DFT results

We ran r²SCAN+D3(BJ) on monoclinic ordered Sn0.5Ge0.5O2 (#3) (remark: doubtful: it includes the strain energy of another functional's geometry) and found that its ΔE_f is -1.62 eV atom⁻¹.
When the point defect V_Mo^0 in orthorhombic MoB4 (#71) (supercell size: 25 atoms, chemical potential limit: Mo-rich) is calculated with DFT (PBEsol), the ΔE_f is 5.20 eV.
When the (001) surface of Cs2O (Pnnm) (8.4 Å film) is calculated with DFT (PBEsol), the mean NN distance is 2.729 angstrom, the film thickness (nucleus to nucleus) is 7.714 angstrom and the closest atom–atom distance is 2.725 angstrom.
When a (110)-oriented surface of rock salt ThS (6.0 Å thick film) is calculated with r²SCAN+SOC (remark: doubtful), the near-Fermi-level density of states (DOS, window half-width ≈ 0.2 eV) is 1.008 states/eV per atom.
We ran GW (G0W0 from PBE) on vacancy-ordered double perovskite Cs2SnCl6 (Fm-3m) and found that its calculated band-gap energy is 5.15 eV. Experimentally, Cs2SnCl6 (Fm-3m) has an optical gap of 4.89 eV (powder, diffuse reflectance).
We ran DFT-LDA on orthorhombic ordered Sn0.75Ge0.25O2 (#71) and found that its ΔH_mix relative to SnO2 (P42/mnm) and GeO2 (P42/mnm) is 33.10 meV/atom.
When a sheet of CdBiO2Cl (P21/m) (2 layers) is calculated with PBE+D3(BJ), the cleavage energy is 0.84 J m-2.
When MgZrNi2In (Cmmm) is calculated with DFT-LDA (remark: doubtful: it includes the strain energy of another functional's geometry), the ΔE_f is -0.30 eV atom⁻¹.
We ran DFT (PBEsol) on ZrTiN2 (P4/mmm) and found that its near-Fermi-level density of states (DOS, window half-width ≈ 0.4 eV) is 0.400 states/eV per atom.
When Fe2PtNi9 (Cmmm) is calculated with DFT (PBEsol), the ΔE_f is -0.06 eV atom⁻¹.
We ran PET-MAD-S 1.6 (machine-learned potential) on B1 AlN and found that its polycrystalline longitudinal sound velocity is 10.99 km s⁻¹, its aggregate shear-wave velocity V_S is 6.992 km s⁻¹ and its Debye characteristic temperature from elastic data is 1133 K. Measurements on AlN (P63mc) find a longitudinal speed of sound of 10.4 km/s and a transverse speed of sound of 6360 m/s. Measurements on AlN (wurtzite, P63mc) find a Debye temperature of 680 °C.
When a (010)-oriented surface of orthorhombic HfO2 (#29) (5.1 Å thick film) is calculated with DFT (PBE), the electron affinity is 3.72 eV. As measured, HfO2 (phase not stated) has an electron affinity of 2.7 eV.
When the point defect Pb_Ti (site 3 of 3) in monoclinic HfTi5N6 (#10) (x_Pb = 20%) is calculated with DFT (PBEsol), the unit-cell parameter a is 5.633 angstrom, the lattice parameter b is 3.052 angstrom, the c-axis lattice parameter is 7.634 angstrom, the average distance from the dopant site to its 6 nearest neighbors is 2.445 angstrom and the relative change in volume per atom is 12.94 %.
We ran DFT (PBEsol) on a (010)-oriented surface of orthorhombic ordered PbSe0.5Te0.5 (#26) (7.5 Å thick film) and found that its mean NN distance is 2.905 angstrom, its film thickness (nucleus to nucleus) is 6.809 angstrom and its closest atom–atom distance is 2.802 angstrom.
We ran PET-OMat-S+D3(BJ) (machine-learned potential) on the point defect S_i^0 in monoclinic ordered AlSe0.75S0.25 (#8) (32 atoms per supercell, pure elements as reference) and found that its ΔE_f is -1.20 eV.
When rhombohedral Al2CS (#160) is calculated with PET-OMat-S (machine-learned potential), the ΔE_f is -0.47 eV atom⁻¹.
When the point defect Sn_In (next to 3 As and 1 Sb) in CuPt-ordered InAs0.5Sb0.5 (sublattice concentration 1/14) is calculated with DFT (PBEsol), the unit-cell parameter a is 4.488 angstrom, the c-axis lattice parameter is 21.81 angstrom, the average distance from the dopant site to its 4 nearest neighbors is 2.765 angstrom and the relative change in volume per atom is 0.909 %.
When the point defect Pb_In (site 1 of 4) in triclinic In2GaAlAs2P2 (#1) (sublattice concentration 1/8) is calculated with DFT (PBEsol), the substitutional energy is 1.42 eV.
We ran DFT (PBEsol) on triclinic In2Ga3AsN4 (#1) and found that its calculated largest gap near E_F is 0.216 eV and its calculated electronic gap between occupied and empty levels is 0.216 eV.
We ran r2SCAN meta-GGA on tetragonal Ni3Fe (#139) and found that its near-Fermi-level density of states (DOS, window half-width ≈ 0.2 eV) is 0.850 states/eV per atom, its ⟨v_F⟩ is 2.811 10⁵ m/s, its degree of spin polarisation around E_F is -67.78 % and its maximum local spin moment is 3.082 Bohr magnetons. When Ni3Fe (Cu3Au type, Pm-3m) is measured, the ordered moment is 2.97 μB (for Fe, ordered, neutron diffraction).
When the (11-20) surface of Hg5S3Se2 (R3m) (4.2 Å film) is calculated with DFT (PBEsol), the electron affinity is 4.13 eV.
When the (100) surface of Ru3Ir (Imm2) (4.0 Å film) is calculated with DFT (PBE), the near-Fermi-level density of states (DOS, window half-width ≈ 0.2 eV) is 1.617 states/eV per atom.
We ran DFT (PBE) on a (001)-oriented surface of monoclinic ZrS2 (#14) (15.6 Å thick film) and found that its IP is 5.41 eV. In the lab, ZrS2 (P-3m1) shows an ionisation energy of 6.9 eV (single crystal, (001) face, photoemission threshold).
We ran DFT-LDA on the point defect O_i^0 in tetragonal Hf2GeSiO8 (#82) (24 atoms per supercell, pure elements as reference) (remark: doubtful: it includes the strain energy of another functional's geometry) and found that its ΔE_f is 1.39 eV.
We ran DFT (PBE) on a (101)-oriented surface of tetragonal BaCr2As2 (#139) (7.8 Å thick film) (remark: not the ground state) and found that its E_vac − E_F is 3.95 eV.
We ran PBE+D3(BJ) on cubic LiH (#225) and found that its ω_max(Γ) of the simulation cell is 1104 1/cm.
When the (110) surface of BN (F-43m) (5.1 Å film) is calculated with DFT (PBEsol), the electron affinity is 4.06 eV. When BN (cubic, F-43m) is measured, the electron affinity is -0.3 eV.
When a (100)-oriented surface of tetragonal ScAu2 (#139) (3.5 Å thick film) is calculated with DFT (PBEsol), the E_vac − E_F is 4.40 eV.
When a sheet of GeSb2Se2Te2 (R3m) (1 layer) is calculated with vdW-DF-cx (remark: doubtful), the IP is 5.14 eV.
When rhombohedral ordered AlP0.6As0.4 (#160) is calculated with DFT (PBE) (remark: doubtful: it includes the strain energy of another functional's geometry), the ΔE_f is -0.58 eV atom⁻¹.
We ran DFT-LDA on a (110)-oriented surface of cubic CsKO (#216) (7.0 Å thick film) and found that its surface energy σ is 0.31 J m-2.
When the point defect Ti_In in chalcopyrite CuInSe2 (sublattice concentration 1/8) is calculated with DFT (PBEsol), the total magnetic moment per cell is 0.926 Bohr magnetons and the maximum local spin moment is 0.627 Bohr magnetons.